First-principles data

crystal  space group  system  functional  result  expt.
CrIr  P-6m2  (11-20) surface, 6.6 Å thick film  LDA  E_vac − E_F 4.9 eV  -
Li2TiTeO6  R3  Zn substituting for Li (3-fold site), 1 in 8  SevenNet-l3i5+D3(BJ) (machine-learned potential)  energy of substitution 1.7 eV  -
MgLa₂Cu₂  P4/mbm  (101) surface, 3.5 Å thick film  vdW-DF-C09  calculated energy gap 0.0 eV  -
Ag3SbTe4  C2/m  As substituting for Te (next to 4 Ag and 2 Sb), 1 in 12  PBEsol  DOS near E_F (about ±0.4 eV) 0.448 states/eV per atom  -
NdY₃S₆  P2₁/m  (100) surface, 10.3 Å thick film  PBEsol  EA 5.2 eV  -
ZrMo2O8  P-3m1  -  r²SCAN+D3(BJ)  volume 16 Å³ per atom  ZrMo2O8 (C2/c): volume = 13.00 Å³/atom (diffraction)
Sc₅PdGa₄  P4/mmm  (110) surface, 9.4 Å thick film  PBEsol  DOS near E_F (about ±0.2 eV) 0.779 states/eV per atom  -
Sr₃PdAl₃Ge₂  P-62m  -  SG4  DOS near E_F (about ±0.4 eV) 0.421 states/eV per atom  -
CoPtCuAl₅  P4mm  (110) surface, 6.0 Å thick film  HSE12s  DOS near E_F (about ±0.2 eV) 0.357 states/eV per atom; spin polarisation near the Fermi level -3.98 %; maximum local spin moment 1.838 Bohr magnetons  -
CdZn5Te6  P-4m2  Li substituting for Zn (site 3 of 3), 1 in 10  PET-OMAD-S (machine-learned potential)  energy of substitution -0.2 eV  -
LaYCu₂Hf₄N₈  Amm2  -  r²SCAN  bulk modulus B 208 GPa  -
NbCoGe  F-43m  (110) surface, 6.0 Å film  r²SCAN  surface energy σ 2.7 J m-2  -